| compound | space group | case | theory | remark | result | measured |
|---|---|---|---|---|---|---|
| lead calcium hafnium oxide (PbCaHf₂O₆) | P4/mmm | at p = 1.5 GPa | HSE06@PBE | - | theoretical energy gap 4.4 eV | - |
| Al₄As₃InSb₂ | R3m | in the GaAl₄As₃Sb₂ lattice | DFT (PBEsol) | - | avg. NN distance rNN 2.505 Å; average distance from the In site to its 4 nearest neighbors 2.582 Å | - |
| indium gallium selenide (InGaSe₂) | P6₃mc | - | r2SCAN+rVV10 | - | directionally averaged hole effective mass (harmonic mean) 0.247 m_e; G_VRH 17.14 GPa; Hill Young's modulus EH 43.03 GPa; C11 83.18 GPa; C12 24.86 GPa | - |
| thallium zinc chloride (Tl₃ZnCl₅) | I4/mcm | - | DFT (LDA) | doubtful | directionally averaged hole effective mass (harmonic mean) 1.247 m_e | - |
| strontium zinc nitride (SrZn₂N₂) | P3̄m1 | - | AM05 | - | volume per atom 13 Å3/atom | - |
| scandium orthotantalate | Cmmm | in the AlTaO₄ lattice | DFT (PBE) | - | theoretical lowest direct band-gap energy E_dir 2.697 eV | - |
| CsGeI2Br | Pmmm | +2% biaxial strain in the (001) plane | PET-OMAD-S (machine-learned potential) | - | minimum optical phonon frequency ω_min at the Γ point (imaginary modes negative) -107.9 cm-1 | - |
| Au2TiMoO6 | P4/mmm | - | DFT (PBE) | - | B0 180 GPa | - |
| intermetallic FePtNi₆ | P4/mmm | under uniaxial strain of +3% in the [110] direction, other dimensions fixed | MACE-MPA-0 (machine-learned potential) | - | energy relative to the unstrained structure 10.85 meV/atom; uniaxial stress (tension positive) 9.395 GPa | - |
| molybdenum vanadium sulfide (MoVS₄) | P6̄m2 | under biaxial strain of +1.5% in the (0001) plane | LDA (VWN) | - | net spin moment 0.0 μB per atom | - |
| SnSi4C5 | I-4m2 | -3% biaxial strain in the (100) plane | DFT (LDA) | - | directionally averaged hole effective mass (harmonic mean) 0.581 m_e | - |
| YAlO3 | Pnma | - | DFT (PBE) | doubtful | energy per atom referenced to the Pm3̄m structure -133.5 meV/atom | - |
| RuNbO4 | Cmmm | - | MACE-MPA-0 (machine-learned potential) | without LO-TO splitting | highest optical phonon frequency at Γ 608 cm-1 | - |
| Pb₂SSe | P4/nmm | - | GW (G₀W₀@PBE) | - | theoretical lowest direct band-gap energy E_dir 0.710 eV | PbS0.5Se0.5 (alloy, Fm-3m): band gap 0.33 eV (300 K) |
| hcp magnesium metal | P6₃/mmc | under biaxial strain of +3% in the (101̄0) plane | MEAM (force field) | - | energy relative to the unstrained structure 8.384 meV/atom; average in-plane stress (σxx + σyy)/2 (tensile > 0) 1.840 GPa | - |
| tantalum niobium carbide (TaNbC₂) | R3̄m | (0001)-plane biaxial strain: +3%, cell clamped out of plane | DFT (PBE) | - | electronic density of states near the Fermi level (within about 0.2 eV) 0.370 states/eV per atom; average Fermi velocity 6.882 10⁵ m/s; energy relative to the unstrained structure 43.66 meV/atom; average in-plane stress (σxx + σyy)/2 (tensile > 0) 19.35 GPa | - |
| hafnium monocarbide | P6₃/mmc | initialized in the NiAs-type phase | PET-MAD-S 1.6 (machine-learned potential) | - | volume per atom 13 Å3/atom | - |
| Ge₂HfNbO₈ | P4̄m2 | - | DFT (PBE) | - | volume per atom 11 Å3/atom | - |
| intermetallic LuNi₅ | P6/mmm | under uniaxial strain of +1% in the [11̄00] direction | DFT (PBE) | - | electronic density of states near the Fermi level (within about 0.2 eV) 1.029 states/eV per atom; spin polarization near the Fermi level -33.30 %; highest spin moment of any atom 0.373 μ_B; energy relative to the unstrained structure 0.789 meV/atom; uniaxial stress (tension positive) 1.843 GPa | - |
| Bi2TaNbO8 | Pm | -3% uniaxial strain along [100] | PBE0@PBE | - | theoretical lowest direct band-gap energy E_dir 4.637 eV | - |
| InSbTe3 | - | sheet, -1% biaxial strain in its plane | DFT (PBEsol) | - | theoretical lowest direct band-gap energy E_dir 1.034 eV | - |
| TaNbN2 | P3m1 | - | PET-OMAD-S (machine-learned potential) | - | formation enthalpy -0.9 eV/atom | - |
| YAl3N4 | Cmmm | +3% biaxial strain in the (001) plane, other dimensions held | DFT (PBEsol) | - | theoretical lowest direct band-gap energy E_dir 1.740 eV | - |
| MoS₃SeW | P3m1 | under uniaxial strain of -1.5% in the [11̄00] direction | GFN1-xTB (tight binding) | - | directionally averaged hole effective mass (harmonic mean) 0.808 m_e; energy relative to the unstrained structure 2.119 meV/atom; uniaxial stress (tension positive) -2.574 GPa | - |
| WSbI | P-6m2 | - | LDA (VWN) | - | electronic density of states near the Fermi level (within about 0.2 eV) 0.933 states/eV per atom | - |
| strontium gadolinium tungsten oxide (Sr₆Gd₂W₃O₁₈) | R3̄m | - | PBE+U | - | net spin moment 0.5 μB per atom | - |
| Al₂Ga₄N₃PSb₂ | Pm | - | DFT (PBEsol) | - | formation enthalpy -0.2 eV/atom | - |
| gold indium silicide (Au₄InSi) | C2 | - | DFT (PBEsol) | - | ρ_calc 14.18 g cm⁻³; avg. NN distance rNN 2.539 Å; lattice parameter a 7.989 Å; cell length b 4.962 Å; c 6.598 Å; conventional unit-cell parameter β 123.6 degrees | - |
| titanium indium nitride (Ti₃InN₄) | Pm3̄m | in the Zr₃InN₄ lattice | DFT (PBE) | - | B0 94 GPa | - |
| hafnium dioxide | P4₂/mnm | in the TiO₂ lattice | PET-OMat-S (machine-learned potential) | without LO-TO splitting | highest optical phonon frequency at Γ 989 cm-1 | unstrained HfO2 (P21/c): highest zone-centre phonon 773 cm⁻¹ (Raman scattering) |
| scandium nickel arsenide (ScNiAs) | F4̄3m | - | DFT (PBEsol) | - | static εr 21 | - |
| silver(I) carbonate | P1̄ | in the Na₂CO₃ lattice | DFT (PBE) | - | theoretical energy gap 0.7 eV | Ag2CO3 (P21/m): optical gap 2.36 eV (from a Tauc plot for an indirect gap, at an unstated temperature, by diffuse reflectance, on a powder) |